DFT results

With PBE+D3(BJ), we obtain for InB2As3 [P-6m2, #187] an average volume per atom of 18.3 Å³/atom. With revTPSS, we obtain for PdTe2 [Pa-3, #205] an average volume per atom of 23.8 Å³/atom. Measurements on PdTe2 (P-3m1) find a volume of 23.90 Å³/atom (113 K, diffraction). With GGA-PBE, we obtain for InNaO [P4/mmm, #123] an average volume per atom of 17.6 Å³/atom. With Tersoff (force field), we obtain for Ge7Si [Amm2, #38] an average volume per atom of 22.3 Å³/atom.